[r2SCAN] zinc-blende boron monophosphide [F-43m]: harmonic mean of the directional hole effective masses = 0.260 m0
[LDA] Na6SbBi [P-6m2] (remark: doubtful): lowest q = 0 optical phonon frequency ν_opt (minus sign if imaginary) = 48.05 cm⁻¹
[PET-MAD-S 1.6+D3(BJ) (machine-learned potential)] In2SeS [P-6m2], +1% biaxial strain in the (0001) plane (remark: without LO-TO splitting): maximum zone-center phonon frequency (no LO-TO splitting) = 276 cm⁻¹
[PBE0] MgZn2O3 [P3m1], P3m1 order with 33% unlike pairs: calculated minimum direct band gap = 3.609 eV [measured: MgZn2O3 (alloy, P63mc): band gap = 3.99 eV (film, optical transmission)]
[WC] hafnium zirconate [P-4m2]: calculated band gap = 4.2 eV
[r2SCAN] B1 yttrium monoarsenide, at 4.5 GPa: cell volume per atom = 24 Å³/atom [measured: YAs (Fm-3m) at ambient pressure: volume = 24.21 Å³/atom (diffraction)]
[PBE+D3] GeSSe [P3m1], -0.5% uniaxial strain along [1-100] (remark: doubtful: the gap is so narrow that the bands may be crossed or inverted): calculated minimum direct band gap = 0.831 eV
[PBE] BaTiO2S [Pm]: formation energy = -2.5 eV atom⁻¹
[PBE] Sr2Cr2In [C2/c]: a = 10.28 Å, b = 6.353 Å, lattice constant c = 9.167 Å, conventional unit-cell parameter β = 101.6 degrees
[PET-MAD-S 1.6 (machine-learned potential)] orthorhombic ZnSiN2 [Pna21], -2% uniaxial strain along [001]: cell volume per atom = 10 Å³/atom
[MACE-MPA-0 (machine-learned potential)] Pb2TiSnO6 [P4/mmm] (remark: without LO-TO splitting): maximum zone-center phonon frequency (no LO-TO splitting) = 704 cm⁻¹
[HSE06@PBE] gallium monoarsenide, +1% uniaxial strain along [111]: calculated band gap = 1.2 eV [measured: unstrained GaAs (F-43m): band gap = 1.42 eV (300 K, bulk)]
[LDA] Y3In3AlGaN8 [Cm], +1.2% uniaxial strain along [001]: strain energy = 0.757 meV per atom, uniaxial tensile stress (negative in compression) = 1.520 GPa
[HSE06] zirconium titanate [Pnc2]: calculated band gap = 4.8 eV [measured: ZrTiO4 (alloy, Pbcn): band gap = 3.65 eV (diffuse reflectance at room temperature)]
[LDA] TaWS2Se2 [P3m1], +2.4% biaxial strain in the (0001) plane: N(E) within ~0.2 eV of E_F = 0.438 states/eV per atom
[LDA] alpha-dicobalt silicide: N(E) within ~0.4 eV of E_F = 1.000 states/eV per atom, largest single-site spin moment (m_max) = 0.000 Bohr magnetons
[PBE] HfPbO4 [Cmmm] (remark: doubtful): average ε_∞ = 6.004, direction-averaged n(0) = 2.450
[LDA] Al4Se3S [P3m1]: electron band mass = 0.52 m0
[HSE06] SrSiP2 [P3m1]: calculated band gap = 0.0 eV
[PBEsol] ditantalum pentoxide [Pmmn], +0.5% biaxial strain in the (100) plane: harmonic mean of the directional hole effective masses = 2.250 m0, strain energy = 0.742 meV per atom, mean in-plane stress σ_∥ (positive = tensile) = 1.942 GPa
[BLYP] YSb3Te6, freestanding sheet (remark: doubtful): ionization potential = 5.0 eV
[PET-OMat-S+D3(BJ) (machine-learned potential)] Tl2Ga2SSe3 [P3m1]: elastic modulus C44 = 10.43 GPa
[PET-OMat-S (machine-learned potential)] CoNi7SiGe7 [Cm], +0.75% biaxial strain in the (100) plane: cell volume per atom = 13 Å³/atom
[PBE] H2HfWO6 [R-3]: electron band mass = 0.65 m0